Simulation summary

r2SCAN0 run on monoclinic YLiO2 in No. 14 finished: calculated smallest valence-to-conduction band separation at the same k-point = 6.91 eV, density ρ = 4.15 g/cm^3, formation energy ΔEcp relative to the most competing phases = 17 meV/atom; vs lab value: YLiO2 (phase not stated): density 4.12 g/cm³
r2SCAN+rVV10 run on Pd3Ge(101) surface in No. 140 finished: surface formation energy = 1.67 J/m²
r²SCAN run on Y3RuAl3Si2 in P-62m finished: atomic volume = 19.4 Å3/atom
r²SCAN run on In4Cs2O7 in No. 162 finished: high-frequency dielectric constant ε∞ (r2SCAN) = 4.12
r²SCAN run on AgGaGeO4 in R3c finished: atomic volume = 19.8 Å3/atom
r2SCAN+rVV10 run on Cu2CdSiS4 in I-42m, temperature: 300 finished: lattice thermal conductivity along the most conductive direction at 300 K (BTE, r2SCAN) = 4.93 W/m·K, mean κ_lat at 300 K with no phonon–isotope scattering (r2SCAN phonon BTE) = 4.61 W/m·K, r2SCAN BTE 4ph share of heat-carrying phonon scattering at T = 300 K = 18.0 %, Λ50 at 300 K (phonon BTE, r2SCAN) = 145.1 nm, aa component of the lattice thermal conductivity tensor at 300 K (BTE with r2SCAN force constants) = 4.93 W/m·K, b-axis κl at T = 300 K obtained by solving the BTE with the r²SCAN functional = 4.93 W/m·K
r²SCAN run on Cu2CaO2 in No. 141 finished: shear modulus μ = 31 GPa, Young's modulus E = 83 GPa
r²SCAN run on Sc2SiS in No. 141 finished: density ρ = 3.25 g/cm^3, cohesive energy Ec = 5.36 eV atom⁻¹, DOS at EF = 0.175 per eV per atom
r2SCAN+U run on MnSrO2Br in No. 63 finished: bulk modulus = 49 GPa
r²SCAN run on Pr2W2C3 in C2/m finished: root-mean-square band velocity at EF = 4.46 10⁵ m/s, ωp,a = 3.04 eV, plasma frequency for light polarized along b = 2.88 eV, plasma frequency ωp along c = 2.49 eV
r²SCAN run on YRu3B2 in P6/mmm, (30-31) surface finished: work function = 4.04 eV
r2SCAN+rVV10 run on ZnAg2SiO4 in No. 7 finished: net magnetization = 0.00 Bohr magnetons per atom
r²SCAN run on V2Nb2C3(101) surface in No. 12 finished: work function = 3.61 eV
r²SCAN run on CdCu2SiSe3S in No. 8 finished: density ρ = 5.18 g/cm^3, formation energy ΔEcp relative to the most competing phases = 7 meV/atom, cohesive energy Ec = 3.52 eV atom⁻¹
r2SCAN+DMFT at 600 K with a fixed double counting run on Lu3Fe7Co2 in R-3m finished: resistivity change with the assumed scattering rate scaled by 0.1 = 10 %, κe(600 K) from paramagnetic DMFT = 13.5 W/m·K
PBEsol, from the optical spectrum run on Ca3GeN in No. 221, wavelength: 633, thickness: 10 finished: Drude plasma energy ħω_p = 2.86 eV
anisotropic Eliashberg theory in r2SCAN run on YRuB2 in Pnma finished: anisotropic Eliashberg Tc (r2SCAN) = 23.3 K; vs lab value: superconducting temperature 7.8 K (roughly, by magnetic susceptibility, on a polycrystal)
Boltzmann equation in r2SCAN run on zinc blende ZnO finished: wave-like tunneling fraction of the lattice thermal conductivity at 300 K from the Boltzmann transport equation with r2SCAN = 0.50 %, max-to-min anisotropy ratio of the phonon thermal conductivity at 300 K from r²SCAN BTE calculations = 1.00, lowest principal lattice thermal conductivity at 300 K from the phonon Boltzmann equation with r2SCAN force constants = 53.11 W/m·K, average frequency-normalised phonon linewidth at 300 K (Boltzmann transport, r2SCAN) = 0.72 %, average κL at 300 K (BTE, r2SCAN) = 53.11 W/m·K; vs lab value: ZnO (hexagonal, P63mc): thermal conductivity 54 W/(m K) (300 K, mean over crystal axes)
r²SCAN run on MoPt2-type Pt2W finished: room-temperature resistivity = 16.1 uOhm cm
HSE run on Y3Gd5O12 in No. 24 (remark: without scattering by spins) finished: lattice contribution to the a-axis thermal conductivity at 300 K (HSE06 + BTE) = 9.40 W/m·K, κph,b (300 K, HSE06 BTE) = 9.40 W/m·K, phonon thermal conductivity along c at 300 K from Boltzmann transport calculations with the HSE06 hybrid functional = 9.02 W/m·K, mean phonon thermal conductivity κph at 300 K for isotopically pure material (Boltzmann transport, HSE06) = 9.32 W/m·K, maximum directional lattice thermal conductivity κ_lat at T = 300 K (BTE with HSE06 force constants) = 9.40 W/m·K
r²SCAN run on W3Ta4 in No. 139 finished: formation energy from the elements = -0.07 eV atom⁻¹
HSE run on Ga2GeO5 in No. 2 finished: calculated smallest valence-to-conduction band separation at the same k-point = 4.70 eV, calculated energy gap including spin-orbit interaction = 4.62 eV, density ρ = 5.72 g/cm^3, formation energy ΔEcp relative to the most competing phases = 17 meV/atom; vs lab value: Ga2GeO5 (Pnnm): density 4.98 g/cm³
r²SCAN run on CrPrB4 in No. 55 (remark: 4f moments left out) finished: site magnetic moment (max.) = 1.88 μB, magnetization = 0.00 T, magnitude of the spin polarisation P at the Fermi energy = 0.00 %, energy by which FM order is favored over the best competing order = -272 meV per magnetic atom
isotropic Eliashberg theory in PBEsol run on Rh5La7 in No. 8 finished: Tc (isotropic Migdal–Eliashberg) = 1.5 K